Formula & Symmetry & Case & Theory & Remark & Result & experiment \\
\hline
TaHf$_{2}$CN & R3m, #160 & - & r2SCAN & - & resistivity ρ at 300 K 25 μΩ·cm & - \\
K3Sc3Se2STe3 & Cm & +0.8% uniaxial strain along [100] & LDA+SOC & - & calculated band gap E$_{g}$ 0.5 eV & - \\
Hf2RhNiCu2Al2 & P-4m2 & - & LDA & - & ΔE$_{f}$ -0.6 eV atom⁻¹ & - \\
CaGeF$_{6}$ & Fm-3m, #225 & - & GLLB-SC & - & average electron effective mass 0.87 mₑ & - \\
CaO$_{2}$ & C2/c, #15 & -3% biaxial strain parallel to (001) & GW (G₀W₀@r2SCAN) & - & calculated band gap E$_{g}$ 6.2 eV & - \\
Pb3Ge3S2Se2Te2 & Cm & - & PBEsol & - & crystal density 6.899 g/cm³; average nearest-neighbor distance 2.713 angstrom; unit cell dimension a 21.63 angstrom; unit-cell edge length b 4.152 angstrom; c lattice constant 7.520 angstrom; cell angle beta (conventional cell) 110.2 ° & - \\
L12 Ir$_{3}$Ti & Pm-3m, #221 & -1% biaxial strain parallel to (111) & MACE-MPA-0 (machine-learned potential) & - & mean atomic volume 14 Å³/atom & unstrained Ir3Ti (Pm-3m): volume = 14.36 Å³/atom (diffraction) \\
PbBr$_{2}$ & P4$_{2}$/mnm, #136 & - & HSE06 & - & calculated minimum direct energy gap 3.526 eV & PbBr2 (Pnma): optical gap = 3.97 eV (8 K, polarized reflectance) \\
Co$_{4}$Ca$_{2}$B$_{4}$ON & Cmmm, #65 & - & HSE06 & doubtful: the cells may be in different spin or electronic states, so their differences needn't come from the stated change & energy of mixing ΔE$_{mix}$ (reference states: CaCo$_{2}$B$_{2}$N and CaCo$_{2}$B$_{2}$O, both in space group I4/mmm) 61.37 meV atom⁻¹ & - \\
ZnNiYSi$_{2}$ & I-4m2, #119 & - & r2SCAN & - & mean atomic volume 16 Å³/atom & - \\
Ir$_{4}$CaSrGe$_{4}$ & Cmmm, #65 & +1% biaxial strain parallel to (001) & r2SCAN & - & average DOS within approximately ±0.2 eV of the Fermi level 0.252 states/eV per atom; ΔE vs. the undeformed cell 2.814 meV atom⁻¹; average in-plane stress (σ$_{xx}$ + σ$_{yy}$)/2 (tensile > 0) 2.384 GPa & - \\
La2FeAlO6 & I4/m & -1.5% biaxial strain in the (001) plane & r2SCAN & not the ground state; doubtful: two programs disagree under PBEsol & calculated band gap E$_{g}$ 1.6 eV & - \\
Ga$_{3}$In$_{2}$P$_{4}$As & R3m, #160 & - & GFN1-xTB (tight binding) & - & incompressibility 68 GPa & - \\
IrBa$_{2}$ & P6$_{3}$mc, #186 & - & r2SCAN & - & crystal density 5.862 g/cm³; average nearest-neighbor distance 3.050 angstrom; unit cell dimension a 4.545 angstrom; c lattice constant 14.78 angstrom; average distance from the Ir site to its 6 nearest neighbors 3.051 angstrom & - \\
GaMg$_{2}$CuS$_{4}$ & I-4, #82 & - & PET-OMAD-S (machine-learned potential) & - & softest optical mode frequency at q = 0 (negative if unstable) 90.95 cm-1 & - \\
ordered Ta$_{0.5}$Nb$_{0.5}$Mo & Fm-3m, #225 & - & SevenNet-l3i5 (machine-learned potential) & - & softest optical mode frequency at q = 0 (negative if unstable) 117.7 cm-1 & - \\
CuNa$_{2}$PS$_{4}$ & I-4, #82 & - & LDA & doubtful & average electron effective mass 1.33 mₑ & - \\
W6PbGe2P3 & Cmm2 & - & OFR2 & - & calculated band gap E$_{g}$ 0.0 eV & - \\
Sn$_{4}$Ni$_{3}$ & C2/m, #12 & pressurized to 20 GPa & PBEsol & - & calculated band gap E$_{g}$ 0.0 eV & Sn4Ni3 (C2/m) at ambient pressure: band gap = 0 eV (metallic, no gap) \\
ZnGa4P4S & R3m & +1.5% biaxial strain in the (11-20) plane & PBEsol & - & static dielectric constant κ 12 & - \\
hexagonal InNi$_{3}$ & - & -2.4% strain along [1-100], no Poisson relaxation & r2SCAN+rVV10 & - & average DOS within approximately ±0.2 eV of the Fermi level 0.841 states/eV per atom; spin polarization near the Fermi level -62.67 %; maximum site-projected spin moment 0.335 μB; ΔE vs. the undeformed cell 6.249 meV atom⁻¹; applied uniaxial stress (σ > 0 for tension) -6.902 GPa & - \\
Au3Al2GaSe6 & C2/m & - & rMS-RPBEl & doubtful: the cells may differ in a second way, such as a distortion that only some of them made, so their differences needn't come from the stated change & energy of mixing ΔE$_{mix}$ (reference states: AuAlSe$_{2}$ and AuGaSe$_{2}$, both in space group R-3m) 1.282 meV atom⁻¹ & - \\
ordered Mo$_{0.5}$W$_{1.5}$Nb & P4/mmm, #123 & - & r2SCAN & - & mean atomic volume 16 Å³/atom & - \\
SnHgS2 & R3m & - & r2SCAN & without LO-TO splitting & highest-frequency Γ mode without LO–TO splitting 287 cm-1 & - \\